Calculated properties

crystal  symmetry  lab value  functional  remark  result
MnB$_{2}$O$_{4}$  C2/c  -  r²SCAN+U  -  mass density 3.95 g/cc
Ni$_{5}$Na$_{11}$O$_{16}$  Cm  -  r²SCAN+U  the magnetic order is undecided  largest atomic magnetic moment 0.72 Bohr magnetons
NiCsO$_{2}$  Cmce  -  r²SCAN+U  -  largest atomic magnetic moment 1.79 Bohr magnetons; magnetization 0.00 T
Ba2PbIrO6  C2/m  -  DFT-r2SCAN  -  total magnetic moment per atom 0.00 μB/atom
SnPtO$_{4}$  I4$_{1}$md  -  DFT-r2SCAN  -  incompressibility 228 GPa
Zr$_{2}$Sc$_{3}$NaK$_{2}$O$_{10}$  Cm  -  r²SCAN+rVV10  -  mass density 3.57 g/cc; energy relative to competing phases 68 meV per atom; atomization energy per atom 6.40 eV per atom
(SeOCl2)(BrCl)2  P1  -  optB86b-vdW  -  total magnetic moment per atom 0.00 μB/atom
PbI$_{2}$  R-3  PbI2 (P-3m1): formation enthalpy -41.77 kcal/mol, or -0.6038 eV/atom (298 K)  r²SCAN+rVV10  -  formation energy from the elements -0.69 eV per atom
ScTm$_{3}$S$_{6}$  R3  -  DFT-HSE06  4f levels left out  calculated smallest direct band-gap energy E$_{g}$,dir 3.45 eV
UCo$_{2}$O$_{6}$  P-31m  -  r²SCAN+U  -  mass density 8.04 g/cc; energy relative to competing phases 44 meV per atom
CoW$_{3}$B  Cmcm  -  DFT-r2SCAN  -  rigidity modulus 120 GPa; Young's modulus 316 GPa
Cr$_{4}$Mn$_{3}$CeO$_{12}$  Im-3  -  r²SCAN+U  -  mass density 5.75 g/cc; energy relative to competing phases 5 meV per atom
Ba$_{2}$NH  R-3m  volume 23.97 Å³/atom (293 K, diffraction)  r²SCAN+rVV10  -  average volume per atom 23.5 A^3/atom
Al$_{3}$PSe$_{3}$  Pc  -  DFT-HSE06  -  calculated energy band gap 2.22 eV
CrSeCl  P3m1  -  r²SCAN+rVV10  -  largest atomic magnetic moment 2.93 Bohr magnetons; magnetization 0.54 T; E(lowest non-FM order) − E(FM) 1 meV per magnetic atom
VReB3  Cmcm  -  DFT-PBE  -  incompressibility 311 GPa